First-principles data

formula  symmetry  expt.  theory  result
Li2MgB4H  R-3m, No. 166  -  DFT-r2SCAN  bulk modulus 95 GPa
defect chalcopyrite HgIn2Te4  -  band gap 0.86 eV  evGW0 from r2SCAN  least direct gap by evGW0 1.52 eV
Cu3Ag3PbSn3Si6P12  R3m, No. 160  -  DFT-r2SCAN  volume 19.3 Å³ per atom
Si5Se6  F-43m, No. 216  -  DFT-r2SCAN  net magnetic moment 0.00 μB per atom